Calculated properties

| formula | symmetry | theory | remark | result | experiment |
|---|---|---|---|---|---|
| GaNiBa2 | R3m | r²SCAN+rVV10 | - | largest atomic moment 0.06 μB; magnetisation 0.00 T; size of the spin polarisation at Fermi level 0.00 % | - |
| Ni2Fe7 | P-3m1 | r²SCAN | - | largest atomic moment 3.02 μB; magnetisation 2.39 T; size of the spin polarisation at Fermi level 52 %; lead of parallel spins over the best other order 118 meV per magnetic atom | - |
| LiCrC2O6 | R-3 | r²SCAN+U | the magnetic order is undecided | largest atomic moment 2.48 μB; magnetisation 0.39 T; lead of parallel spins over the best other order 0.0 meV per magnetic atom | - |
| ilmenite-type manganese metagermanate | - | r²SCAN | - | largest atomic moment 4.10 μB; magnetisation 0.00 T; lead of parallel spins over the best other order -59 meV per magnetic atom | ordered moment = 4.6 μB (for Mn, 4.2 K, time-of-flight neutron powder diffraction) |
| V2Au2O7 | C2/c | r²SCAN+U | - | largest atomic moment 0.28 μB; magnetisation 0.00 T; lead of parallel spins over the best other order -12 meV per magnetic atom | - |
| VZrSi | P4/nmm | r²SCAN | the magnetic order is undecided | largest atomic moment 0.33 μB; magnetisation 0.00 T; size of the spin polarisation at Fermi level 0.00 %; lead of parallel spins over the best other order 0.0 meV per magnetic atom | - |
| V5CuO12 | C2 | r²SCAN+U | - | largest atomic moment 1.43 μB; magnetisation 0.10 T; lead of parallel spins over the best other order 2 meV per magnetic atom | - |
| TiMn2 | P63/mmc | r²SCAN | - | largest atomic moment 2.85 μB; magnetisation 0.00 T; size of the spin polarisation at Fermi level 0.00 % | - |
| Nb3Ti2 | I4/mmm | r²SCAN | - | largest atomic moment 0.80 μB; magnetisation 0.00 T; size of the spin polarisation at Fermi level 0.00 %; lead of parallel spins over the best other order -18 meV per magnetic atom | - |
| MnCu4Se4 | I-42m | r²SCAN | - | largest atomic moment 3.75 μB; magnetisation 0.21 T; size of the spin polarisation at Fermi level 52 %; lead of parallel spins over the best other order 23 meV per magnetic atom | - |
| MnNaRb2F6 | I4/mmm | r²SCAN | the magnetic order is undecided | largest atomic moment 3.26 μB; magnetisation 0.31 T; lead of parallel spins over the best other order 0.0 meV per magnetic atom | - |
| CuNiGeO4 | Imma | r²SCAN+U | - | largest atomic moment 1.64 μB; magnetisation 0.00 T; lead of parallel spins over the best other order -34 meV per magnetic atom | - |
| Ga2Co5Mn | I4/mmm | r²SCAN | - | largest atomic moment 3.26 μB; magnetisation 1.31 T; size of the spin polarisation at Fermi level 41 %; lead of parallel spins over the best other order 5 meV per magnetic atom | - |
| BiCa3O | Pm-3m | r²SCAN+rVV10 | the magnetic order is undecided | largest atomic moment 0.02 μB; magnetisation 0.02 T; size of the spin polarisation at Fermi level 5 % | - |
| Fe13Si3 | Pm-3m | r²SCAN | - | largest atomic moment 2.85 μB; magnetisation 2.01 T; size of the spin polarisation at Fermi level 48 %; lead of parallel spins over the best other order 94 meV per magnetic atom | - |
| TiNi2 | Fd-3m | r²SCAN | the magnetic order is undecided | largest atomic moment 0.27 μB; magnetisation 0.04 T; size of the spin polarisation at Fermi level 24 %; lead of parallel spins over the best other order 2 meV per magnetic atom | - |